DFT results

PdAu2In3 (Cmmm, #65), biaxially strained by -2% in the (100) plane by GGA-PBEsol -> average in-plane stress (σxx + σyy)/2 (tensile > 0) -2.479 GPa
Sc2H3P3O9 (P6_3/m, #176), biaxially strained by +0.75% in the (0001) plane by r²SCAN -> mean atomic volume 14.0 Å³/atom [experiment: unstrained Sc2H3P3O9 (P63/m): volume = 13.52 Å³/atom (293 K, diffraction)]
rosiaite (lead metaantimonate) by rev-vdW-DF2 -> average electron effective mass 0.39 m_e
rock-salt indium nitride, initial structure: rock salt by GGA-PBE -> mean atomic volume 13.0 Å³/atom [experiment: InN (P63mc): volume = 15.39 Å³/atom (diffraction)]